Simulation summary

- SbTe (P-3m1), (0001) surface: r²SCAN+rVV10 surface energy 0.17 J/m²
- SbTe2 (P-3m1), (0001) surface: r²SCAN+D4 work function 5.17 eV
- monoclinic K3Zn2O4 (C2/c): DFT (r2SCAN) bulk modulus 45 GPa
- trigonal ordered Mg0.2Zn0.8O (P3m1): r²SCAN+rVV10 formation energy -1.91 eV per atom
- orthorhombic MnMoN2 (Pbcm), (112) surface: DFT (r2SCAN) (remark: perhaps lowered by a distortion) surface energy 2.34 J/m²
- orthorhombic Ag4As2O5 (Pnna): hybrid DFT (HSE06) formation energy -0.59 eV per atom
- cubic CaCd3S4 (P-43m): the study of doping limits (r²SCAN+rVV10, against HSE06's band edges) n-type doping limit below the conduction-band bottom -0.29 eV, p-type doping limit above the valence-band top 0.46 eV
- rhombohedral Co3Os4 (R-3m): DFT (r2SCAN) volume 13.6 Å³ per atom
- hexagonal ordered W0.75Mo0.25Se2 (P-6m2): G0W0 with spin-orbit coupling theoretical band gap 1.30 eV
- α-quartz SiO2 (P3221): a learned potential, harmonic, on a structure that the potential relaxed and DFT didn't lowest optical phonon at Γ (negative if imaginary) by a learned potential 134 cm⁻¹, highest phonon at Γ without the LO shift by a learned potential 1179 cm⁻¹, lowest phonon among the waves that double the cell (negative if imaginary) by a learned potential 55 cm⁻¹, most imaginary phonon (negative, or 0 if there is none) by a learned potential 0 cm⁻¹, top of the phonon spectrum by a learned potential 1264 cm⁻¹, mean phonon frequency by a learned potential 575 cm⁻¹ [observed: highest zone-centre phonon = 1157 cm⁻¹ (1.5 K, infrared reflectivity fit)]
- monoclinic La4ZrN4 (C2/m): DFT (r2SCAN) volume 18.8 Å³ per atom
- cubic Cd3BeTe4 (P-43m), (210) surface: r²SCAN+rVV10 surface energy 0.47 J/m²